DFT results

Task: estimate the DFT-r2SCAN result for rhombohedral CeMg₂Ni₈B (R3̄m, #166).
Answer: magnetic moment 0.00 μB per atom

Task: estimate the DFT-r2SCAN result for cubic NaLuPd₆O₈ (Pm3̄, #200).
Answer: magnetic moment 0.00 μB per atom

In experiments on FeNi3 (Pm-3m), the saturation moment per atom is 1.183 μB (magnetic induction).
Task: estimate the DFT-PBE result for L12 FeNi₃ (Pm3̄m, #221).
Answer: magnetic moment 1.21 μB per atom

Q: What does r²SCAN+rVV10 give for Fr2CdSnPo4 (C2/c)?
A: The magnetic moment is 0.00 μB per atom.